| compound | symmetry | experiment | method | atomic volume [Å³ per atom] |
|---|---|---|---|---|
| Re$_2$U | P6$_3$/mmc | volume 18.24 Å³/atom (diffraction) | r2SCAN meta-GGA | 18 |
| LiMgPtSi | F$\bar{4}$3m | - | r2SCAN meta-GGA | 14 |
| YbThC2H2 | Cm | - | r2SCAN meta-GGA | 14 |
| Th2PbBiPo2 | P-4m2 | - | r2SCAN+rVV10 | 32 |
| HfS$_5$SeSn$_2$ | P3m1 | - | r2SCAN+rVV10 | 23 |
| rhombohedral Al$_4$C$_3$ | - | volume 11.42 Å³/atom (diffraction) | r2SCAN+rVV10 | 11 |
| BrFPd | P3m1 | - | rev-vdW-DF2 | 21 |
| BCaNNi | P4/nmm | - | r2SCAN meta-GGA | 12 |